Compound & Space group & System & measured & Functional & Atomic volume [A^3/atom] \\
\hline
MoN & P63/mmc & - & MoN (P63mc): volume = 10.01 Å³/atom (diffraction) & DFT (LDA) & 9.7 \\
Sr4Br3Cl5 & Pm & - & - & DFT-r2SCAN & 32.2 \\
rhombohedral ordered Sr$_{0.5}$Ba$_{0.5}$Br & R-3m, no. 166 & - & - & r²SCAN-L & 46.7 \\
tetragonal Li$_3$UO$_4$ & I4/mmm, no. 139 & under uniaxial strain of +3% in the [100] direction & - & PBEsol+U & 10.6 \\